intermetallic PdAuSn₈ (space group C222, No. 21), -1.5% biaxial strain in the (001) plane by PBEsol (remark: doubtful) → E_strain 4.971 meV per atom
Sn3S2Se (space group C2/m), +2% uniaxial strain along [001] by HSE06@PBE → theoretical E_gap 0.61 eV
intermetallic Na₆ZnGa₂ (space group C2/m, No. 12), on the lattice of Na6ZnSn2 by RPBE → electronic DOS in a window of about ±0.2 eV centered on the Fermi energy 0.540 states/eV per atom
T2-MgAl2C2 (space group P-3m1), -1.2% biaxial strain in the (0001) plane by GW (G0W0@PBE) → theoretical E_gap 2.44 eV
ordered In₀.₁₂₅Al₀.₈₇₅N (space group P3m1, No. 156), -1% biaxial strain in the (10-10) plane by PBEsol → atomic volume 10.9 Å³ per atom
GaAl3N4 (space group Cm) by PBEsol → hole effective mass m_h* harmonically averaged over directions 0.694 mₑ
barium titanium lead oxide (Ba₂TiPbO₆) (space group Amm2, No. 38), -0.75% biaxial strain in the (001) plane by MACE-MPA-0 (machine-learned potential) → E_strain 1.137 meV per atom, mean in-plane normal stress in the tension-positive convention -1.614 GPa
trigonal selenium, +2% uniaxial strain along [11-20] by PBE+D3(BJ) (remark: doubtful: it relaxed to a cell whose proportions differ from the given one's by over 8%) → lowest optical-branch frequency at the BZ center (negative for an imaginary mode) 123.6 cm^-1, average electronic part of the relative permittivity 20.30, static refractive index n(0) averaged over directions 4.505 [experimental value: unstrained Se (P3121): electronic permittivity = 8 (in the basal plane, 298 K, crystalline); unstrained Se (trigonal, P3121): refractive index = 2.737 (single crystal, at 1150 nm, in the basal plane, 296 K)]
rhenium silicide (Re₂Si) (space group I4/mmm, No. 139) by RPBE → electronic DOS in a window of about ±0.2 eV centered on the Fermi energy 0.406 states/eV per atom, mean carrier speed at the Fermi energy 6.540 10⁵ m/s
sodium tin phosphide (NaSnP) (space group P6₃mc, No. 186) by HSEsol → theoretical E_gap 1.09 eV [experimental value: optical gap = 0.95 eV (from a Tauc plot for an indirect gap, at an unstated temperature, by diffuse reflectance)]
tantalum iridium oxide (TaIr₃O₈) (space group Cmmm, No. 65), -1.5% uniaxial strain along [001] by PBE → length of lattice vector a 6.558 Å, b 6.668 Å, c 6.196 Å, mass per unit volume 10.86 g cm⁻³, average distance from each atom to its closest neighbor 1.997 Å, shortest Ir nearest-neighbour distance 1.991 Å
D022 tantalum trialuminide, +2% uniaxial strain along [001], other dimensions held by vdW-DF-C09 (remark: without LO-TO splitting) → top zone-centre optical mode 360 cm^-1
vanadium(III) oxychloride (VOCl) (space group P2/c, No. 13) by LDA → atomic volume 14.2 Å³ per atom [experimental value: VOCl (Pmmn): volume = 16.44 Å³/atom (diffraction)]
Zr2HfGeSi2N8 (space group Cm) by PBEsol → electron effective mass m* 0.43 mₑ
silver chromium tungsten sulfide (AgCrWS₄) (space group P2/m, No. 10) by MACE-MPA-0 (machine-learned potential) (remark: without LO-TO splitting) → top zone-centre optical mode 356 cm^-1
cubic Laves phase Be₂Ta, at 12 GPa by PBE → lowest optical-branch frequency at the BZ center (negative for an imaginary mode) 185.3 cm^-1
In₂Ga₂P₃As (space group R3m, No. 160), -1.5% uniaxial strain along [0001] by rSCAN → hole effective mass m_h* harmonically averaged over directions 0.185 mₑ
alpha-cuprous aluminum tetrachloride by PET-OMat-S (machine-learned potential) → formation enthalpy -1.36 eV atom⁻¹
zinc-blende aluminum phosphide (space group F4̄3m, No. 216) by PBE+D3 → average electronic part of the relative permittivity 8.129, static refractive index n(0) averaged over directions 2.851, optical anisotropy Δn (n_e − n_o) 0.000 [experimental value: electronic permittivity = 7.54, refractive index = 3.027]
lead(II) oxide (PbO), atomically thin sheet, on the lattice of SnO by WC → electron affinity (EA) 1.45 eV
sodium tantalum oxide (NaTa₂O₅) (space group Cmmm, No. 65) by MACE-MPA-0 (machine-learned potential) → atomic volume 12.6 Å³ per atom
intermetallic ZrVW (space group Imma, No. 74), -0.5% biaxial strain in the (001) plane by PBE → length of lattice vector a 5.276 Å, b 5.298 Å, c 7.529 Å, mass per unit volume 10.29 g cm⁻³, average distance from each atom to its closest neighbor 2.795 Å, shortest V nearest-neighbour distance 2.649 Å
InAlO3 (space group R32), +1.5% uniaxial strain along [0001] by HSE06@PBE → theoretical direct gap E_g,dir 4.471 eV
Mn2AlSb (space group P21), +1.6% biaxial strain in the (100) plane, other dimensions held by PBE → total magnetic moment per atom 1.09 μB/atom